Ag2MoO4 [Fd-3m]
functional: r²SCAN
energy of formation: -1.3 eV per atom
lab value: formation enthalpy = -840.9 kJ/mol

rhenium coated in turn with Ni<sub>1</sub>, Co<sub>2</sub>, Pt<sub>1</sub> and Pd<sub>1</sub> (strain −1%)
functional: PBEsol
strain energy of magnet and cap: 2.01 J/m²

Br|Ge1Si1|CH3 at +1.2% strain with 3.3×10¹² electrons per cm²
functional: VASP (PBE, rigid bands)
Stark shift of the gap: 56 meV
gate voltage: -0.0525 V
capacitance-equivalent thickness: 1.94 nm

LaLuSe<sub>3</sub>(021) surface [Cmcm]
functional: r2SCAN+rVV10
surface energy: 0.8 J/m²

Cs2PdCd6 [P-3m1]
functional: r²SCAN
density: 5.36 g/cm³
energy above competing phases: 64 meV/atom
cohesive energy: 1.43 eV/atom
states at Fermi level: 0.58 per eV per atom

MgSe<sub>4</sub>Y<sub>2</sub> spinel
functional: r²SCAN
net moment: 0.0 μB per atom

BaRh2B2H [I4mm], (001) surface
functional: r²SCAN
surface energy: 0.8 J/m²

C<sub>4</sub>IrNd<sub>2</sub>Ni [Pmm2]
functional: r²SCAN
volume: 14 Å³ per atom

NiGe2 [Fm-3m]
functional: r2SCAN+rVV10
volume: 15 Å³ per atom

C14 LuMg<sub>2</sub>, H<sub>i</sub>
functional: r²SCAN
binding energy of one added H atom: 0.53 eV
volume that one added H atom takes up: 1.2 Å³
change of the cell's net moment with one H atom added: 0.00 μB

Ni4GeP [Pmc21]
functional: r²SCAN
energy of formation: -0.4 eV per atom

WSe<sub>2</sub> doped to 10^20.52 cm⁻³ with niobium, grown at 1075 °C in 10^0 bar of hydrogen with the anion chemical potential a fraction 0.65 of the way from the anion-poor to the anion-rich limit, and subsequently annealed at 1050 °C
functional: VASP (PBEsol)
log10 of the holes per cm³: 20.52
acceptor level: 0.0789 eV
log10 of the solubility per cm³: 21.25
supersaturation: -0.480 eV

Bi in Si(001) at −2% strain under Sb at Δμ = −0.32 eV
functional: r²SCAN
surface energy: 0.672 J/m²
clearing potential: -1.02 eV
distance to a phase boundary: 0.70 eV

+1.5%-strained Rh/Ru(0001) surface at 100 Pa and 140 °C
functional: RPBE
lowest exchange energy with the second layer: 0.45 eV
barrier of O + H: 1.18 eV
barrier of OH + H: 0.85 eV

4H-CSi(11-20) surface
functional: G0W0 from r2SCAN, with the vacuum from r2SCAN
ionisation energy by G0W0 at the most stable face: 6.92 eV
electron affinity by G0W0: 3.45 eV
lab value: CSi (4H, P63mc): electron affinity = 3.2 eV; CSi (cubic, F-43m): ionisation energy = 7 eV (photoemission threshold)

Sr2Y2CuGa3 [Pmm2]
functional: r²SCAN
net moment: 0.0 μB per atom